In experiments on GeO2 (P42/mnm), the volume is 9.22 Å³/atom (diffraction). cristobalite-type germania in P41212, no. 92 was studied in r2SCAN, where its volume equals 14.7 Å³/atom.